Within PBE, a sheet of ZrSe2 is found to have an ionization potential (IP) of 6.32 eV. Within PBEsol, ordered Zr₀.₅Ti₀.₅N [Cmmm] is found to have a density of states within about 0.4 eV of the Fermi energy of 0.379 states/eV per atom. Within LDA, LuGaO3 [P63/mmc] (+1% biaxial strain in the (0001) plane) (remark: doubtful: it includes the strain energy of another functional's geometry) is found to have a strain energy of 3.585 meV per atom. rock-salt calcia [Fm3̄m] was studied in GW (G0W0 from PBE), where its calculated band gap Eg equals 5.92 eV. Experimentally, it has a band gap of 7.0 eV. TaVMoSi₆ [P2] (+2.4% biaxial strain in (001), no Poisson relaxation) was studied in r²SCAN, where its density of states within about 0.2 eV of the Fermi energy equals 0.411 states/eV per atom. Within PET-OMat-S+D3(BJ) (machine-learned potential), HfTi₂VO₈ [Cm] (remark: without LO-TO splitting) is found to have a top zone-centre optical mode of 868 cm⁻¹. wilkmanite (trinickel tetraselenide) was studied in PBE, where its density of states within about 0.2 eV of the Fermi energy equals 0.581 states/eV per atom. ordered Cd₀.₅Zn₀.₅Te [P4̄m2] ((110) in-plane biaxial strain of -2.4%) was studied in bond-order (force field) (remark: without LO-TO splitting), where its top zone-centre optical mode equals 244 cm⁻¹. Within PBE+D3(BJ), CoNiO4 [R-3m] (-4.5% uniaxial strain along [11-20]) is found to have a cell length a of 2.809 Å, a c lattice constant of 27.02 Å, a density of 5.056 g/cm^3, a ⟨dNN⟩ of 1.856 Å, a shortest Co nearest-neighbour distance of 1.854 Å and a maximum first-shell bond length around cobalt of 1.882 Å. Within PBE, ScTaFe₄ [P6₃mc] is found to have a mean atomic volume of 13.6 Å3/atom. dimolybdenum nitride [R3̄m] ((0001) in-plane biaxial strain of -1.5%) was studied in PBE, where its mean atomic volume equals 11.9 Å3/atom. Experimentally, unstrained Mo2N (I41/amd) has a volume of 11.76 Å³/atom (diffraction). TiMoN₂ [P3m1] was studied in PET-OMat-S (machine-learned potential), where its enthalpy of formation equals -1.02 eV atom⁻¹. A sheet of WNbSSe3 was studied in r²SCAN (remark: doubtful: it includes the strain energy of another functional's geometry), where its enthalpy of formation equals -0.82 eV atom⁻¹. In₂Ga₃BN₆ [P3m1] was studied in PBEsol, where its directional harmonic mean hole mass ⟨1/mh*⟩⁻¹ equals 0.370 m_0. Within PBE, HfNb₃Si₄ [Pmmm] (at a pressure of 12 GPa) is found to have a density of states within about 0.2 eV of the Fermi energy of 0.469 states/eV per atom. ordered Sn₁.₂₅Ge₀.₇₅C [P3m1] was studied in PBEsol, where its enthalpy of formation equals 0.59 eV atom⁻¹. trilithium nitride [P6/mmm] ((0001) in-plane biaxial strain of -0.5%) was studied in PBEsol, where its directional harmonic mean hole mass ⟨1/mh*⟩⁻¹ equals 1.348 m_0, its strain energy equals 0.458 meV per atom and its average in-plane stress (σxx + σyy)/2 (tensile > 0) equals -0.824 GPa. A two-dimensional crystal of germanium monoselenide (-3% in-plane biaxial strain) was studied in PBE (remark: doubtful: the k-points may have missed a band edge, or a crossing of bands), where its ionization potential (IP) equals 4.48 eV. Au₇Cu₃ [C2] was studied in SevenNet-l3i5 (machine-learned potential), where its frequency of the lowest Γ-point optical mode (negative values denote imaginary frequencies) equals 37.32 cm⁻¹. ordered SnS₀.₅Se₁.₅ [P3̄m1] (at a pressure of 0.5 GPa) was studied in HSE06@PBE, where its calculated Eg (direct) equals 1.611 eV. Within HSE06@PBE, ordered In₀.₅Al₀.₅Y₂N₃ [P3m1] is found to have a calculated band gap Eg of 1.98 eV. Sc₅PtSb₃ [P6₃/mcm] ((0001) in-plane biaxial strain of -1.5%) was studied in MACE-MPA-0 (machine-learned potential), where its mean atomic volume equals 21.4 Å3/atom. Al2S3 [R-3c] (+3% biaxial strain in the (0001) plane) was studied in SevenNet-l3i5 (machine-learned potential) (remark: without LO-TO splitting), where its top zone-centre optical mode equals 392 cm⁻¹. ordered Hf₀.₅Zr₀.₅TaSi₂ [Pmm2] was studied in MACE-MPA-0 (machine-learned potential), where its frequency of the lowest Γ-point optical mode (negative values denote imaginary frequencies) equals -41.03 cm⁻¹.